* TaW₂ [Fd3̄m, No. 227]: r2SCAN+rVV10 calculated band gap 0.00 eV
* ZrMo2O8 [C2/m], +1.6% uniaxial strain along [001]: TASK electron effective mass 1.05 electron masses
* rock-salt SnS [Fm3̄m, No. 225]: r2SCAN shear modulus (Hill average) 32.99 GPa, Young's modulus (Hill average) 83.22 GPa, elastic constant C11 142.7 GPa, elastic constant C12 15.86 GPa, elastic constant C44 20.62 GPa, Poisson's ratio (Hill average) 0.261; vs experiment: SnS (Pnma): shear modulus = 14.5 GPa (ultrasonic pulse echo), Young's modulus = 39.6 GPa (ultrasonic pulse echo), Poisson's ratio = 0.251 (polycrystal, 97% dense, ultrasonic longitudinal and transverse speeds)
* Ca₈Bi₃AsO₂ [Amm2, No. 38]: r2SCAN calculated smallest direct gap 1.601 eV
* C₉H₃I₂NO₂S [C2/c, No. 15]: LDA (remark: doubtful: it includes the strain energy of another functional's geometry) formation energy -0.10 eV per atom
* Sr2LuSbO6 [C2/m]: HSE06+BSE (remark: doubtful) binding energy of the lowest direct exciton 0.670 eV
* C2H9N11O8 [C2/c], at 0.5 GPa: LDA hole mass (harmonic mean over directions) 5.660 m_e
* La₅ZnPb₃ [P6₃/mcm, No. 193], (0001)-plane biaxial strain: +0.8%: HSE06 calculated band gap 0.00 eV
* CoRh₄ [I4/m, No. 87]: HSE06 bulk modulus 219 GPa
* Ge₄Si₅C₃ [Pm, No. 6], at 8 GPa: HSE06 calculated band gap 0.00 eV
* RuCo₃Si₈ [Cmmm, No. 65], at 4 GPa: PET-OMat-S (machine-learned potential) volume 13.2 Å³ per atom
* In5N3Sb2 [R3m]: PBEsol (remark: doubtful) density of states within about 0.2 eV of the Fermi level 0.307 states/eV per atom